Computed values

CrCoCu [Imm2], (100) surface, 3.7 Å film
functional: optB88-vdW
remark: doubtful
E_vac − EF: 4.23 eV

SnSiO4(100) [C2, No. 5], 5.0 Å film
functional: PBE+D3
E_vac − EF: 7.12 eV

NbTaSi2(010) [Amm2, No. 38], 6.5 Å film
functional: DFT (PBE)
E_vac − EF: 4.00 eV

Zn2PBr [P3m1, No. 156], nanosheet, 3 layers
functional: PBE+D3(BJ)
remark: doubtful
E_vac − EF: 4.02 eV

RhNiAs(100) [P4/nmm, No. 129], 12.4 Å film
functional: r2SCAN meta-GGA
E_vac − EF: 4.88 eV

orthorhombic PtSi(010) [Pnma, No. 62], 3.6 Å film
functional: DFT (PBE)
E_vac − EF: 5.06 eV
lab value: PtSi (Pnma): work function = 4.97 eV

half-Heusler YPtSb(110), 11.5 Å film
functional: r2SCAN meta-GGA
E_vac − EF: 3.61 eV

monoclinic CuF2(010), 11.6 Å film
functional: DFT (PBE)
E_vac − EF: 7.17 eV

Hf2ZrSeS5, neutral vacancy on the sulfur sublattice (site 1 of 3) in a sheet, 36-atom cell
functional: DFT (PBEsol)
E_vac − EF: 5.00 eV

Mn3Ir, film with its surfaces parallel to the (0001) planes, about 8 Å thick
functional: DFT (PBEsol)
E_vac − EF: 5.13 eV

K(111) [Im-3m, No. 229], 7.6 Å film
functional: RPBE
remark: doubtful: the k-mesh, or the interpolation on it, may be too coarse
E_vac − EF: 1.98 eV
lab value: K (Im-3m): work function = 2.2 eV (approximate value, photoelectric)

Fe2CoPd [P4/mmm], (110) surface, 3.8 Å film
functional: revPBE
E_vac − EF: 4.27 eV

rock-salt TiC [Fm-3m], (110) surface, 10.7 Å film
functional: DFT (PBEsol)
E_vac − EF: 4.11 eV
lab value: work function = 3.7 eV ((110) face)

SnSb2Te4, Ga substituting for Sn in a sheet, 1 in 4
functional: r2SCAN meta-GGA
E_vac − EF: 4.88 eV

AuCd-type MoPt(100), 4.5 Å film
functional: DFT (PBE)
E_vac − EF: 5.00 eV

HfTiN2(010) [Pmmn, No. 59], 6.6 Å film
functional: r2SCAN meta-GGA
E_vac − EF: 2.32 eV

W2CSi(11-20) [P-6m2, No. 187], 5.9 Å film
functional: DFT (PBEsol)
E_vac − EF: 4.39 eV

bcc In(111), 6.6 Å film
functional: DFT-LDA
E_vac − EF: 4.09 eV
lab value: In (I4/mmm): work function = 4.12 eV

TiSi, film with its surfaces parallel to the (010) planes, about 13 Å thick, with Zr for the outermost Ti
functional: DFT (PBE)
E_vac − EF: 3.19 eV

TaNbC2(11-20) [P-6m2, No. 187], 3.7 Å film
functional: DFT (PBEsol)
remark: doubtful: the k-mesh, or the interpolation on it, may be too coarse
E_vac − EF: 4.00 eV

Cu3SbSe4 [I-42m], (100) surface, 5.7 Å film
functional: DFT (PBE)
E_vac − EF: 5.02 eV

CuAl6(100) [C2/m, No. 12], 16.8 Å film
functional: DFT-LDA
E_vac − EF: 4.28 eV

tetragonal CsO2(100), 6.7 Å film
functional: r2SCAN meta-GGA
E_vac − EF: 3.88 eV

PtPdGeSi(001) [P21/m, No. 11], 12.2 Å film
functional: DFT (PBEsol)
E_vac − EF: 4.58 eV